KIn6As5Te2 in P-4m2 by r2SCAN meta-GGA -> net moment 0.00 μB per atom
spinel AgIn₅S₈ by DD-r2SCANH with spin-orbit coupling -> calculated band gap 1.24 eV [measured: AgIn5S8 (alloy, Fd-3m): band gap = 1.8 eV (optical absorption)]
InGeAsO₆ in P321 by r2SCAN+rVV10 -> bulk modulus 218 GPa
ScSb (scandium antimonide) in P6₃/mmc by r2SCAN+rVV10 -> net moment 0.00 μB per atom
CsHfSbTe in R3m by r2SCAN+rVV10 -> shear modulus 22 GPa, Young's modulus 55 GPa
NaCaPr₆Ni₁₆In₁₆(001) in C2/m, no spin by DFT (PBEsol) -> surface energy 0.71 J/m²
ThIr₄Pt₈ in I4/mmm by r2SCAN meta-GGA -> density 19.75 g/cm³, cohesive energy 6.41 eV/atom, states at Fermi level 0.783 per eV per atom
Sc₂GeC in P6₃/mmc by r2SCAN meta-GGA -> net moment 0.00 μB per atom
TiMoGa₆(102) in I4₁/amd by RPBE -> adsorption energy of CO by RPBE -1.96 eV
CsInSe₂ in C2/c by r2SCAN+rVV10 -> calculated band gap 2.21 eV [measured: CsInSe2 (phase not stated): band gap = 2.81 eV]
Ce₇Y₂Pt₂Pa₂O₂₄ in Immm by r2SCAN meta-GGA -> volume 13.2 Å³ per atom
RuSiAsP in Pnma by DFT (PBEsol) -> density 6.11 g/cm³, energy above competing phases 64 meV/atom